DFT results

- wurtzite GaAs (P63mc), Hg substituting for Ga, 1 in 18: HSE computed largest E_g near the Fermi energy 1.038 eV, computed gap between the highest occupied and lowest unoccupied levels 0.000 eV [observed: GaAs (phase not stated): band gap 1.42 eV (approximate, undoped)]
- AgCd2GaSe4 (Cm): r2SCAN0 computed largest E_g near the Fermi energy 1.528 eV, computed gap between the highest occupied and lowest unoccupied levels 1.528 eV [observed: AgCd2GaSe4 (Pmn21): band gap 1.7 eV (293 K, optical absorption edge)]
- ZrSe2Br2 (C2/m), neutral interstitial selenium (Se_i), periodic cell with 30 atoms: GW (G0W0 from r2SCAN) computed largest E_g near the Fermi energy 2.035 eV, computed gap between the highest occupied and lowest unoccupied levels 2.035 eV
- ordered Cs0.5Rb0.5BiS2 (C2): GGA-PBEsol computed largest E_g near the Fermi energy 1.744 eV, computed gap between the highest occupied and lowest unoccupied levels 1.744 eV
- CaWO4 (calcium tungsten oxide) (C2/c), substitutional antimony on the tungsten site (Sb_W), substitution level 1/4: PBE0 computed largest E_g near the Fermi energy 4.689 eV, computed gap between the highest occupied and lowest unoccupied levels 0.000 eV, total spin moment m_s of the cell 1 Bohr magnetons, maximum local spin moment 0.256 Bohr magnetons
- ordered In0.5Al0.5P0.25As0.75 (P-4m2), neutral indium-on-aluminum antisite defect (In_Al), periodic cell with 32 atoms: HSE computed largest E_g near the Fermi energy 1.626 eV, computed gap between the highest occupied and lowest unoccupied levels 1.626 eV
- ordered Ga0.2Al0.8P0.8As0.2 (I-4): B3PW91 computed largest E_g near the Fermi energy 2.695 eV, computed gap between the highest occupied and lowest unoccupied levels 2.695 eV
- MnZn3Te4 (P-42m), substitutional phosphorus on the tellurium site (P_Te), substitution level 1/16: HSE (remark: doubtful: the moment doesn't fit the electron count, so bands are partly filled on this k-mesh) computed largest E_g near the Fermi energy 2.079 eV, computed gap between the highest occupied and lowest unoccupied levels 0.000 eV, total spin moment m_s of the cell 0.761 Bohr magnetons, maximum local spin moment 4.410 Bohr magnetons
- delafossite AgAlO2 (R-3m): evGW0@r2SCAN computed largest E_g near the Fermi energy 3.028 eV, computed gap between the highest occupied and lowest unoccupied levels 3.028 eV [observed: optical gap 3.6 eV (powder, diffuse reflectance)]
- ordered GaSe0.75S0.25 (Pmn2_1): HSE06+D3(BJ) computed largest E_g near the Fermi energy 1.962 eV, computed gap between the highest occupied and lowest unoccupied levels 1.962 eV
- TaVO5 (Pnma), substitutional aluminum on the vanadium site (Al_V), substitution level 1/4: HSE (remark: doubtful: the moment doesn't fit the electron count, so bands are partly filled on this k-mesh) computed largest E_g near the Fermi energy 2.670 eV, computed gap between the highest occupied and lowest unoccupied levels 0.000 eV, total spin moment m_s of the cell 1 Bohr magnetons, maximum local spin moment 0.261 Bohr magnetons
- Ge2Si (P31m): HSE12s computed largest E_g near the Fermi energy 0.850 eV, computed gap between the highest occupied and lowest unoccupied levels 0.850 eV